Formula  Symmetry  Functional  Average volume per atom [A^3/atom]  observed
HfGe2 (hafnium digermanide)  #70  r2SCAN  17.6  HfGe2 (Cmcm): volume 18.03 Å³/atom (diffraction)
Zr32N43  #2  r2SCAN  13.6  -
Ba2Nb2O7  Imma  r²SCAN+rVV10  14.7  -
AlO (aluminium monoxide)  #194  r2SCAN  12.4  -
GaPd24Er4Na3O32  #204  r2SCAN  11.9  -
CaAs2O6  #15  HSE06  15.3  -
TlSc3S5  P21/m  r2SCAN  23.1  -
silver nitrate phase II  -  r²SCAN+rVV10  12.2  volume 12.97 Å³/atom (diffraction)